Calculated properties

1. BaSrCa2Ti4O12 (I4/mmm), +2% biaxial strain in the (001) plane: DFT (PBE) cell parameter a 5.674 Å, lattice constant c 15.52 Å, mass density 4.576 g/cm³, mean distance to the closest neighbouring atom 2.120 Å, shortest Ti–X distance (X in the first shell) 1.900 Å, d_max from Ti to its first coordination shell 2.006 Å
2. AlInCdO4 (#160): DFT (PBE) cell parameter a 3.362 Å, lattice constant c 27.27 Å, mass density 5.940 g/cm³, mean distance to the closest neighbouring atom 2.018 Å, shortest Cd–X distance (X in the first shell) 2.179 Å, d_max from Cd to its first coordination shell 2.190 Å
3. Sn2RuPdLa (#119), -0.8% [001] uniaxial strain: DFT (PBE) cell parameter a 4.476 Å, lattice constant c 11.38 Å, mass density 8.504 g/cm³, mean distance to the closest neighbouring atom 2.806 Å, shortest La–X distance (X in the first shell) 3.481 Å, d_max from La to its first coordination shell 3.620 Å
4. ZnCd3Te2Se2 (#38), -1.2% [001] uniaxial strain: DFT (r2SCAN) cell parameter a 4.416 Å, unit-cell edge length b 8.907 Å, lattice constant c 12.30 Å, mass density 5.600 g/cm³, mean distance to the closest neighbouring atom 2.628 Å, shortest Cd–X distance (X in the first shell) 2.646 Å
5. SnMoSi (#153), -1% equibiaxial strain in (0001): DFT (PBEsol) cell parameter a 4.856 Å, lattice constant c 7.050 Å, mass density 8.399 g/cm³, mean distance to the closest neighbouring atom 2.724 Å, shortest Mo–X distance (X in the first shell) 2.714 Å, d_max from Mo to its first coordination shell 2.862 Å
6. Ag5PS4Cl2 (#38), +3% [001] uniaxial strain: DFT (PBEsol) cell parameter a 7.226 Å, unit-cell edge length b 10.99 Å, lattice constant c 6.251 Å, mass density 5.145 g/cm³, mean distance to the closest neighbouring atom 2.319 Å, shortest Ag–X distance (X in the first shell) 2.455 Å; vs experiment: Ag5PS4Cl2 (Amm2): a = 7.44, b = 11.17, c = 6.3 Å (single crystal, 296 K, single-crystal X-ray diffraction, on the paper's own axes)
7. NbFePb2O6 (#123): DFT (PBEsol) cell parameter a 3.951 Å, lattice constant c 7.938 Å, mass density 8.832 g/cm³, mean distance to the closest neighbouring atom 2.104 Å; vs experiment: PbNb0.5Fe0.5O3 (alloy, rhombohedral perovskite, R3m): density 8.47 g/cm³ (ceramic, 298 K, X-ray density, X-ray diffraction)
8. Mo4S3Se4Te (Cm), -0.8% uniaxial strain along [010]: r2SCAN+D3(BJ) cell parameter a 26.57 Å, unit-cell edge length b 3.253 Å, lattice constant c 5.683 Å, mass density 6.392 g/cm³, mean distance to the closest neighbouring atom 2.469 Å, shortest Se–X distance (X in the first shell) 2.517 Å
9. Hf4CN3 (#65), -1.5% [100] uniaxial strain: DFT (PBEsol) cell parameter a 6.297 Å, unit-cell edge length b 9.049 Å, lattice constant c 3.217 Å, mass density 13.91 g/cm³, mean distance to the closest neighbouring atom 2.247 Å, shortest Hf–X distance (X in the first shell) 2.242 Å
10. cadmium metastannate (#155), +3% equibiaxial strain in (0001): DFT (PBEsol) cell parameter a 5.734 Å, lattice constant c 14.00 Å, mass density 6.978 g/cm³, mean distance to the closest neighbouring atom 2.134 Å, shortest Cd–X distance (X in the first shell) 2.230 Å, d_max from Cd to its first coordination shell 2.515 Å; vs experiment: unstrained CdSnO3 (perovskite type, Pnma): density 7.615 g/cm³ (X-ray cell volume)
11. NbLiS3 (#161), -3% equibiaxial strain in (0001): DFT (r2SCAN) cell parameter a 6.110 Å, lattice constant c 17.44 Å, mass density 3.464 g/cm³, mean distance to the closest neighbouring atom 2.332 Å, shortest Nb–X distance (X in the first shell) 2.294 Å, d_max from Nb to its first coordination shell 2.294 Å
12. wurtzite SiGe: DFT (PBEsol) cell parameter a 3.899 Å, lattice constant c 6.442 Å, mass density 3.943 g/cm³, mean distance to the closest neighbouring atom 2.393 Å
13. GeSi2P4 (#11), -2.4% equibiaxial strain in (100): DFT (PBEsol) cell parameter a 9.845 Å, unit-cell edge length b 3.626 Å, lattice constant c 9.589 Å, mass density 2.780 g/cm³, mean distance to the closest neighbouring atom 2.260 Å, shortest P–X distance (X in the first shell) 2.236 Å
14. Pb4SSeTe2 (#25): DFT (PBE) cell parameter a 4.461 Å, unit-cell edge length b 6.397 Å, lattice constant c 8.983 Å, mass density 7.740 g/cm³, mean distance to the closest neighbouring atom 3.085 Å, shortest S–X distance (X in the first shell) 2.961 Å
15. Ga3Al2Sb3Bi2 (#160), -2% equibiaxial strain in (0001): DFT (PBEsol) cell parameter a 4.305 Å, lattice constant c 54.37 Å, mass density 5.974 g/cm³, mean distance to the closest neighbouring atom 2.655 Å, shortest Ga–X distance (X in the first shell) 2.638 Å, d_max from Ga to its first coordination shell 2.725 Å
16. FeCaF4 (#140), +2.4% equibiaxial strain in (001): DFT (PBEsol) cell parameter a 5.463 Å, lattice constant c 10.37 Å, mass density 3.688 g/cm³, mean distance to the closest neighbouring atom 2.052 Å, shortest Fe–X distance (X in the first shell) 1.992 Å, d_max from Fe to its first coordination shell 1.992 Å
17. Bi2Pd3S2 (#166): DFT (PBEsol) cell parameter a 6.049 Å, lattice constant c 13.39 Å, mass density 9.408 g/cm³, mean distance to the closest neighbouring atom 2.487 Å
18. La3Y3TaNbO14 (P1), +0.8% biaxial strain in the (001) plane: DFT (PBEsol) cell parameter a 6.552 Å, unit-cell edge length b 6.572 Å, lattice constant c 7.570 Å, mass density 6.423 g/cm³, mean distance to the closest neighbouring atom 2.103 Å, shortest O–X distance (X in the first shell) 1.949 Å
19. Fe11AgO17 (#8): PBE+U cell parameter a 10.45 Å, unit-cell edge length b 6.012 Å, lattice constant c 12.25 Å, β angle of the conventional unit cell 105.1 degrees
20. Al2NP (R3m), -1.2% biaxial strain in the (0001) plane: DFT (PBEsol) cell parameter a 3.404 Å, lattice constant c 17.55 Å, mass density 2.799 g/cm³, mean distance to the closest neighbouring atom 2.020 Å, shortest P–X distance (X in the first shell) 2.244 Å, d_max from P to its first coordination shell 2.345 Å
21. Fe2CuSr3O6 (#123), -1.6% equibiaxial strain in (001): DFT (PBEsol) cell parameter a 3.793 Å, lattice constant c 10.53 Å, mass density 5.856 g/cm³, mean distance to the closest neighbouring atom 2.060 Å, shortest O–X distance (X in the first shell) 1.896 Å, d_max from O to its first coordination shell 1.897 Å
22. MnP-type iron monophosphide (#62), +1.5% equibiaxial strain in (001): DFT (PBEsol) cell parameter a 5.175 Å, unit-cell edge length b 3.050 Å, lattice constant c 5.652 Å, mass density 6.463 g/cm³, mean distance to the closest neighbouring atom 2.213 Å, shortest P–X distance (X in the first shell) 2.213 Å; vs experiment: FeP (orthorhombic MnP-type, Pnma): a = 5.197, b = 3.099, c = 5.794 Å (300 K, Pnma setting, diffraction, on the paper's own axes); unstrained FeP (Pnma): density 6.187 g/cm³ (X-ray)
23. C14 Laves phase Fe2Ti: DFT (PBEsol) cell parameter a 4.642 Å, lattice constant c 7.632 Å, mass density 7.441 g/cm³, mean distance to the closest neighbouring atom 2.429 Å; vs experiment: a = 4.76 Å (hP12)
24. Hf8C3N3 (C2/m), -2% biaxial strain in the (001) plane: DFT (r2SCAN) cell parameter a 10.05 Å, unit-cell edge length b 4.468 Å, lattice constant c 9.204 Å, mass density 13.41 g/cm³, mean distance to the closest neighbouring atom 2.214 Å, shortest Hf–X distance (X in the first shell) 2.168 Å
25. titania(B) (#12), -1% [010] uniaxial strain: DFT (PBE) cell parameter a 12.34 Å, unit-cell edge length b 3.722 Å, lattice constant c 6.644 Å, mass density 3.637 g/cm³, mean distance to the closest neighbouring atom 1.860 Å, shortest Ti–X distance (X in the first shell) 1.777 Å; vs experiment: TiO2 (C2/m): a = 12.197, b = 3.754, c = 6.535 Å (on the paper's own axes); unstrained TiO2 (TiO2(B), monoclinic, C2/m): density 3.73 g/cm³
26. Ni4GeSi (Pmn21), +1% uniaxial strain along [010]: DFT (PBEsol) cell parameter a 3.730 Å, unit-cell edge length b 5.046 Å, lattice constant c 7.073 Å, mass density 8.371 g/cm³, mean distance to the closest neighbouring atom 2.324 Å, shortest Ge–X distance (X in the first shell) 2.321 Å
27. cadmium metaarsenate (#162), +1.5% equibiaxial strain in (0001): DFT (PBEsol) cell parameter a 4.953 Å, lattice constant c 4.825 Å, mass density 5.803 g/cm³, mean distance to the closest neighbouring atom 1.915 Å, shortest O–X distance (X in the first shell) 1.864 Å, d_max from O to its first coordination shell 1.864 Å; vs experiment: unstrained CdAs2O6 (P-31m): a = 4.827, c = 4.866 Å (293 K, diffraction)
28. NiPtGeSi (#99): DFT (PBEsol) cell parameter a 3.317 Å, lattice constant c 4.959 Å, mass density 10.79 g/cm³, mean distance to the closest neighbouring atom 2.440 Å
29. Co8WTi3 (#160): DFT (PBEsol) cell parameter a 4.624 Å, lattice constant c 22.65 Å, mass density 9.488 g/cm³, mean distance to the closest neighbouring atom 2.430 Å
30. Cu3GeO4 (#8), under 12 GPa: rev-vdW-DF2 cell parameter a 4.245 Å, unit-cell edge length b 4.116 Å, mass density 7.117 g/cm³, mean distance to the closest neighbouring atom 1.992 Å, d_max from Ge to its first coordination shell 2.087 Å, volumetric strain -14.99 %
31. In4GaSb5 (Cm): DFT (PBE) cell parameter a 15.35 Å, unit-cell edge length b 4.632 Å, lattice constant c 11.35 Å, mass density 5.380 g/cm³, mean distance to the closest neighbouring atom 2.802 Å, β angle of the conventional unit cell 119.5 degrees
32. Mo2CrTaN4 (#187): DFT (PBEsol) cell parameter a 2.821 Å, lattice constant c 11.10 Å, mass density 10.43 g/cm³, mean distance to the closest neighbouring atom 2.122 Å, shortest Ta–X distance (X in the first shell) 2.167 Å, d_max from Ta to its first coordination shell 2.167 Å